Calculated properties

hexagonal VAl [No. 187], ε_biax = +1.5% in the (0001) plane, all other strains zero / LDA / calculated E_gap 0.00 eV
Ba2ZrSnO6 [P4/mmm], +2.4% biaxial strain in the (110) plane, other dimensions held / HSE06@PBE / calculated E_gap 4.63 eV [experiment: unstrained BaZr0.5Sn0.5O3 (alloy, Pm-3m): band gap 4.2 eV (UV-vis diffuse reflectance at room temperature)]